Simulation summary

With PBE+D3(BJ), we obtain for SnO in Pmn21 (+0.5% uniaxial strain along [001]) (remark: without LO-TO splitting) a top optical phonon of 465 cm⁻¹.
Calculations on the lead tin titanium oxide Pb₂SnTiO₆ in P4/mmm with revPBE yield an energy of formation of -1.75 eV per atom.
With vdW-DF2, we obtain for the gold manganese antimonide AuMnSb in P4/nmm a net moment of 1.14 μB per atom.
With WC, we obtain for L10 NiPt in P4/mmm a density of states within about 0.2 eV of the Fermi level of 1.501 states/eV per atom, a spin polarisation near the Fermi level of -57.30 % and a largest spin moment on one atom of 0.776 μB. Experimentally, Ni0.5Pt0.5 (alloy, Fm-3m) has an ordered moment of 0.28 μB (for Ni, magnetic diffuse neutron scattering).
With PET-MAD-S 1.6 (machine-learned potential), we obtain for the aluminum gallium oxide Al₃GaO₆ in R3̄ (-1% biaxial strain in the (0001) plane) a volume of 8.7 Å³ per atom.
Calculations on Ba2NbSnO6 in P4/mmm (at 15 GPa) with PBE yield a change in volume of -10.61 %.
Calculations on Bi₂Ge₂SeTe₄ in Cm (+1% biaxial strain in the (001) plane) with HSE06@PBE yield a theoretical smallest direct gap of 0.559 eV.
With MACE-MPA-0 (machine-learned potential), we obtain for CuAu-I-type AsGa₂Sb a volume of 26.7 Å³ per atom.
With B3LYP, we obtain for GeO₄Ti in Cmmm a theoretical smallest direct gap of 3.047 eV.
With PBE, we obtain for Ge₃Ni₄Ru₄Si₅ in Pm a theoretical band gap of 0.00 eV.
With PBEsol, we obtain for Ba3ZrHf2O9 in P4/mmm (-0.5% biaxial strain in the (001) plane) a lattice constant a of 4.137 Å, a lattice constant c of 12.51 Å, a density of 7.789 g/cm³, a mean distance to the nearest neighbour of 2.241 Å, a shortest distance from O to its first shell of neighbours of 2.069 Å and a longest distance from O to its first shell of neighbours of 2.104 Å.
With RPBE, we obtain for InNbC2 in P63mc a mean electron mass of 0.47 electron masses.
Calculations on the indium phosphide InP with PBE yield a volume of 26.5 Å³ per atom. In experiments on it, the volume is 25.27 Å³/atom (diffraction).
Calculations on Sn2Si3CGe4 in R3m (at 6 GPa) with PBEsol yield a lattice constant a of 3.811 Å, a lattice constant c of 48.04 Å, a density of 5.147 g/cm³, a mean distance to the nearest neighbour of 2.320 Å, a shortest distance from Si to its first shell of neighbours of 2.236 Å and a longest distance from Si to its first shell of neighbours of 2.352 Å.
With SCAN, we obtain for the tantalum niobium carbide TaNbC₂ in P3m1 a density of states within about 0.4 eV of the Fermi level of 0.309 states/eV per atom.
Calculations on rock-salt GeSe with TPSS yield a volume of 21.8 Å³ per atom. In experiments on GeSe (Pnma), the volume is 22.91 Å³/atom (diffraction).
With PBEsol, we obtain for the platinum bismuth telluride Pt₈Bi₂Te in P4/mmm (at 1.5 GPa) a volume of 17.9 Å³ per atom.
With PBE, we obtain for the Hf-Al compound Hf₄Al₃ in P6/mmm a density of states within about 0.2 eV of the Fermi level of 0.418 states/eV per atom.
With PBEsol, we obtain for the gallium aluminum nitride Ga₂AlN₃ in Immm a theoretical band gap of 1.28 eV. When Ga2AlN3 (alloy, P63mc) is measured, the band gap is 4.09 eV (film, photoluminescence peak).
Calculations on a sheet of In3TeSeS with r2SCAN yield an electron affinity of 4.17 eV.
With optB88-vdW, we obtain for the niobium sulfide Nb₂S₅ in I4/mmm a density of states within about 0.2 eV of the Fermi level of 0.464 states/eV per atom.
With LDA, we obtain for the Co-Cu compound Co₃Cu₂ in Immm (+1.6% uniaxial strain along [100], other dimensions held) a mean distance to the nearest neighbour of 2.416 Å, a shortest distance from Cu to its first shell of neighbours of 2.409 Å and a longest distance from Cu to its first shell of neighbours of 2.476 Å.
Calculations on the indium tantalum oxide InTaO₄ in Cmmm (+2% biaxial strain in the (100) plane) with PBE yield a longest distance from In to its first shell of neighbours of 2.346 Å and a strain normal to the (100) plane of -0.741 %.
Calculations on the Ni-Al compound NiAl₂ in P3̄m1 with r2SCAN+rVV10 yield a density of states within about 0.2 eV of the Fermi level of 0.392 states/eV per atom.